Within r2SCAN, Mg10Zn3Ga3 (space group No. 189) is found to have a unit-cell edge length a of 7.970 Å and a unit-cell edge length c of 5.677 Å. Within r2SCAN+rVV10, a substitutional Ru impurity at the Ta site in TaS2 (space group No. 166) (25% Ru) is found to have a unit-cell edge length a of 3.360 Å, a unit-cell edge length c of 35.64 Å, an average bond length at the dopant site (6 nearest neighbors) of 2.384 Å and a ΔV_atom/V_atom of -1.574 %. A substitutional Zn impurity at the Cu site (site 1 of 3) in MgCu9Sn2 (space group No. 166) (11.1% Zn) was studied in r2SCAN (remark: doubtful: the k-mesh, or the interpolation on it, may be too coarse), where its unit-cell edge length a equals 4.987 Å, its unit-cell edge length c equals 24.32 Å and its average bond length at the dopant site (6 nearest neighbors) equals 2.510 Å. Within r2SCAN, ScAuAg (space group No. 123) is found to have a unit-cell edge length a of 3.539 Å, a unit-cell edge length c of 8.808 Å, a ρ_calc of 10.53 g/cm3, a ⟨dNN⟩ of 2.894 Å and a shortest interatomic distance of 2.894 Å. RhPdCuIn (space group No. 216) was studied in r2SCAN, where its unit-cell edge length a equals 6.198 Å. Sn substituting for Pb in AgPb2ClBr4 (space group C2/m) (1 in 6) was studied in r2SCAN, where its unit-cell edge length a equals 13.17 Å, its unit-cell parameter b equals 4.222 Å, its unit-cell edge length c equals 8.946 Å, its average bond length at the dopant site (8 nearest neighbors) equals 3.189 Å and its ΔV_atom/V_atom equals 0.599 %. La5InTe4 (space group No. 87) was studied in r2SCAN, where its unit-cell edge length a equals 10.33 Å and its unit-cell edge length c equals 6.513 Å. A substitutional Cl impurity at the S site (site 3 of 5) in Hf4NbS10 (space group No. 12) (1 in 30) was studied in r2SCAN+D3(BJ), where its unit-cell edge length a equals 13.34 Å, its unit-cell parameter b equals 3.590 Å, its unit-cell edge length c equals 13.76 Å, its average bond length at the dopant site (3 nearest neighbors) equals 2.690 Å and its ΔV_atom/V_atom equals 1.180 %. A substitutional In impurity at the Pd site (6-fold site) in La6Pd13Zn4 (space group No. 229) (1 in 26) was studied in r2SCAN, where its unit-cell edge length a equals 9.758 Å, its average bond length at the dopant site (6 nearest neighbors) equals 3.093 Å and its ΔV_atom/V_atom equals 1.397 %. Within r2SCAN, Mo2AlN (space group P63/mmc) is found to have a unit-cell edge length a of 2.833 Å and a unit-cell edge length c of 14.67 Å. Bi3GaS3Te3 (space group No. 6) was studied in r2SCAN+rVV10, where its unit-cell edge length a equals 7.130 Å, its unit-cell parameter b equals 4.118 Å, its unit-cell edge length c equals 10.62 Å, its ρ_calc equals 6.551 g/cm3, its ⟨dNN⟩ equals 2.678 Å and its conventional unit cell angle β equals 107.2 °. CsRb2Ag3As2 (space group No. 166) was studied in HSE06, where its unit-cell edge length a equals 6.335 Å, its unit-cell edge length c equals 22.03 Å, its ρ_calc equals 5.058 g/cm3, its ⟨dNN⟩ equals 2.981 Å and its average distance between As and its 3 nearest neighbours equals 2.551 Å. Within PBEsol, a substitutional Sb impurity at the Al site (site 2 of 2) in D022 VAl3 (1 in 27) is found to have a unit-cell edge length a of 3.764 Å, a unit-cell edge length c of 8.254 Å, an average bond length at the dopant site (12 nearest neighbors) of 2.806 Å and a ΔV_atom/V_atom of 1.458 %. WAlO4 (space group C2/m) was studied in HSE06, where its unit-cell edge length a equals 9.105 Å, its unit-cell parameter b equals 5.715 Å, its unit-cell edge length c equals 4.556 Å, its ρ_calc equals 7.706 g/cm3, its ⟨dNN⟩ equals 1.898 Å and its conventional unit cell angle β equals 92.36 °. As measured, it has a = 9.069, b = 5.705, c = 4.541 Å (X-ray diffraction, on the paper's own axes) and a density of 7.69 g/cm³ (single crystal). Within r2SCAN, Cu substituting for Pd (8-fold site) in MgY2Pd3Al4 (space group P-4m2) (1 in 12) is found to have a unit-cell edge length a of 4.120 Å, a unit-cell edge length c of 11.23 Å, an average bond length at the dopant site (8 nearest neighbors) of 2.804 Å and a ΔV_atom/V_atom of 0.019 %. Within r2SCAN, a substitutional In impurity at the Mo site (site 2 of 2) in Zn3Mo2O9 (space group No. 11) (1 in 4) is found to have a unit-cell edge length a of 7.767 Å, a unit-cell parameter b of 7.102 Å, a unit-cell edge length c of 8.423 Å, an average bond length at the dopant site (4 nearest neighbors) of 2.056 Å and a ΔV_atom/V_atom of 0.854 %.